| Crystal | Space group | Case | Theory | Remark | Result | observed |
|---|---|---|---|---|---|---|
| Cr3 Ge1 | Pm-3m, #221 | biaxial ε_∥ = -0.75%, (111) plane | GGA-PBEsol | - | length of lattice vector a 3.609 angstrom; density ρ 8.080 g/cm³; average nearest-neighbor distance 2.538 angstrom; minimum distance from Cr to its nearest neighbors 2.538 angstrom; distance from Cr to its farthest first-shell neighbor 2.565 angstrom; lattice strain Δd/d_0 of the (111) planes 0.855 % | unstrained Cr3 Ge1 (cubic, Pm-3n): density 7.28 g/cm³ |
| wolframite nickel tungsten oxide | - | +3% strain applied along the [100] axis | r²SCAN | not the ground state | min. optical phonon freq. at Γ (imag. as negative) 94.50 cm⁻¹ | - |
| CrVO3 | R3c | - | GGA-PBEsol | doubtful: two programs disagree under PBEsol | cell volume per atom 10 Å^3/atom | - |
| manganese diboride (MnB2) | P6/mmm, #191 | biaxial ε_∥ = +1.6%, (0001) plane | GGA-PBEsol | - | net spin moment 0.0 Bohr magnetons per atom | unstrained MnB2 (P6/mmm): saturation moment per atom 0.19 μB (per Mn atom, corrected for Mn3B4 impurity) |
| SnPbO2 | P4mm | - | PBE+D3(BJ) | - | length of lattice vector a 3.919 angstrom; length of lattice vector c 4.858 angstrom; density ρ 7.966 g/cm³; average nearest-neighbor distance 2.256 angstrom; minimum distance from Sn to its nearest neighbors 2.221 angstrom; distance from Sn to its farthest first-shell neighbor 2.221 angstrom | - |
| CdGeSTe | R3m | - | GGA-PBEsol | - | cell volume per atom 23 Å^3/atom | - |
| macedonite (lead(II) titanate) | - | +4.5% strain applied along the [110] axis | LDA | - | cell volume per atom 12 Å^3/atom | unstrained PbTiO3 (P4mm): volume 12.66 Å³/atom (90 K, diffraction) |
| As2 In5 P1 Sb2 | Imm2, #44 | biaxial ε_∥ = -1.5%, (001) plane | GGA-PBE | - | energy difference ΔE with respect to the unstrained lattice 2.976 meV per atom; half-trace of the in-plane stress tensor (compression negative) -1.018 GPa | - |
| As1 Ga4 Sb3 | Cm, #8 | biaxial ε_∥ = +1%, (001) plane | GGA-PBE | - | energy difference ΔE with respect to the unstrained lattice 1.456 meV per atom; half-trace of the in-plane stress tensor (compression negative) 0.890 GPa | - |
| Cl2 N2 Si1 Sr2 | C2/m, #12 | - | r2SCAN+rVV10 | - | speed of sound (shear waves, polycrystal) 2.300 km s⁻¹; Debye temperature (elastic) 272.5 K | - |
| As2 Pd2 Sr1 | I4/mmm, #139 | biaxial ε_∥ = +2%, (001) plane | r²SCAN | - | cell volume per atom 20 Å^3/atom | - |
| O3 Pb2 Zn1 | C2/m, #12 | lattice parameters set to Sn2ZnO3 values | PBEsol+D3(BJ) | - | m_e* 0.35 m₀ | - |
| L12 triiron aluminide | - | - | vdW-DF | without LO-TO splitting | maximum zone-center phonon frequency (no LO-TO splitting) 329 cm⁻¹ | - |
| As4 Hf1 Zr1 | Pmn21, #31 | biaxial ε_∥ = -3%, (100) plane | LDA | - | D(E) averaged from about 0.4 eV below to about 0.4 eV above E_F 0.178 states/eV per atom; energy difference ΔE with respect to the unstrained lattice 26.68 meV per atom; half-trace of the in-plane stress tensor (compression negative) -7.889 GPa | - |
| Cu1 Ti1 W2 | R3m, #160 | - | SCAN | doubtful: it includes the strain energy of another functional's geometry | heat of formation 0.4 eV/atom | - |
| Ag4 Au1 Cu1 In2 | Pmm2, #25 | - | SevenNet-0 (machine-learned potential) | - | min. optical phonon freq. at Γ (imag. as negative) 45.95 cm⁻¹ | - |